rhombohedral ordered In$_{0.2}$Ga$_{0.8}$Sb (R3m) was studied in DFT-HSE06, where its theoretical electronic band gap equals 0.4 eV.
tetragonal In$_{2}$ZnZr (P4/mmm) (at p = 1.5 GPa) was studied in DFT-r2SCAN, where its N(E) within ~0.2 eV of E$_{F}$ equals 0.234 states/eV per atom and its average Fermi velocity equals 9.048 10⁵ m/s.
Within optB86b-vdW, δ-CuTi is found to have a N(E) within ~0.4 eV of E$_{F}$ of 1.197 states/eV per atom.
monoclinic CNTa$_{4}$ (C2/m) was studied in HISS, where its volume per atom equals 13 Å3/atom.
cubic cuprous oxide (Pn$\bar{3}$m) was studied in r2SCAN0, where its theoretical E$_{g}$^dir equals 2.982 eV. As measured, Cu2O (Pn-3m) has a band gap of 2.17 eV (300 K, direct).
Within SCAN, 1T-PdSe2 (P-3m1) (-2% uniaxial strain along [0001]) is found to have a N(E) within ~0.2 eV of E$_{F}$ of 0.365 states/eV per atom and an average Fermi velocity of 5.145 10⁵ m/s.
Within DFT-r2SCAN, Ba2ZnAl (R3m) is found to have a theoretical electronic band gap of 0.0 eV.
rhombohedral GeS$_{5}$Sc$_{2}$Sn (R3m) was studied in optB88-vdW, where its formation energy equals -1.4 eV/atom.
Within DFT-PBEsol, trigonal strontium disilicide (P$\bar{3}$m1) is found to have a B$_{0}$ of 59 GPa. In experiments on SrSi2 (SrSi2 type, P4332), the bulk modulus is 50.3 GPa.
Within BLYP, tetragonal AgBa$_{2}$ (I4/mmm) (remark: doubtful: it relaxed to a cell whose proportions differ from the given one's by over 8%) is found to have a lowest optical phonon frequency at Γ (imaginary shown as negative) of 51.22 1/cm.
Within PET-OMat-S (machine-learned potential), monoclinic LaNaSSe (C2/m) is found to have a G$_{Hill}$ of 20.29 GPa, a Young's modulus (Voigt–Reuss–Hill average) of 50.97 GPa, a highest zone-center phonon frequency of the computed cell of 221.8 1/cm, a mixing energy relative to NaLaSe$_{2}$ and NaLaS$_{2}$ in the R$\bar{3}$m structure of 5.526 meV/atom, a ν$_{H}$ of 0.256 and a longitudinal sound velocity v$_{l}$ (polycrystalline) of 3.863 km s⁻¹.
Within DFT-r2SCAN, trigonal As$_{2}$Na$_{2}$Th (P$\bar{3}$m1) (at the lattice parameters of Na$_{2}$ThP$_{2}$) (remark: without LO-TO splitting) is found to have a highest optical phonon frequency at Γ of 221 1/cm.
Within GFN1-xTB (tight binding), trigonal NbPtS$_{3}$Se (P3m1) (remark: doubtful: it relaxed to a cell whose proportions differ from the given one's by over 8%) is found to have a lowest optical phonon frequency at Γ (imaginary shown as negative) of -134.2 1/cm.
rhombohedral S$_{5}$SnSr$_{4}$ (R$\bar{3}$m) was studied in OFR2, where its theoretical electronic band gap equals 1.9 eV.
tetragonal BaGa$_{4}$Ge$_{3}$ (P4/mmm) was studied in PET-OMat-S (machine-learned potential), where its B$_{0}$ equals 45 GPa.
Within SevenNet-l3i5+D3(BJ) (machine-learned potential), rhombohedral ordered Hg$_{0.4}$Zn$_{0.6}$Se$_{0.8}$Te$_{0.2}$ (R3m) (biaxially strained by +1% in the (0001) plane) (remark: without LO-TO splitting) is found to have a highest optical phonon frequency at Γ of 212 1/cm.
cubic rubidium (Im$\bar{3}$m) was studied in DFT-PBEsol, where its single-crystal elastic constant C44 equals 2.04 GPa and its ν$_{H}$ equals 0.357. In the lab, it shows a C44 of 1.7 GPa (bcc, 298 K) and a Poisson's ratio of 0.292 (bcc).
2H-silicon carbide (+6.75% [11$\bar{2}$0]/[1$\bar{1}$00] shear strain) was studied in DFT-PBEsol, where its strain energy equals 28.83 meV/atom and its shearing stress equals 13.21 GPa.
Cr4Ru (I4/m) (+2% biaxial strain in the (001) plane, other dimensions held) was studied in DFT-HSE06, where its lowest optical phonon frequency at Γ (imaginary shown as negative) equals 161.8 1/cm.
hexagonal thallium(I) arsenate (P6$_{3}$) was studied in DFT-PBEsol, where its volume per atom equals 21 Å3/atom.
tetragonal AlVW (I4mm) was studied in rev-vdW-DF2, where its volume per atom equals 15 Å3/atom.
YPd2Sn (Fm-3m) (at 2.5 GPa) was studied in DFT-r2SCAN, where its theoretical electronic band gap equals 0.0 eV. Experiment gives YPd2Sn (Fm-3m) at ambient pressure a band gap of 0 eV (a metal, no gap).
Within DFT (LDA), AlMoSiN (P63mc) is found to have a N(E) within ~0.2 eV of E$_{F}$ of 0.524 states/eV per atom.
orthorhombic ordered In$_{0.4}$Al$_{0.6}$As$_{0.6}$P$_{0.4}$ (Imm2) (at p = 4 GPa) was studied in DFT-r2SCAN, where its lowest optical phonon frequency at Γ (imaginary shown as negative) equals 52.65 1/cm, its mean clamped-ion dielectric constant equals 8.648 and its static refractive index n(0) averaged over directions equals 2.941.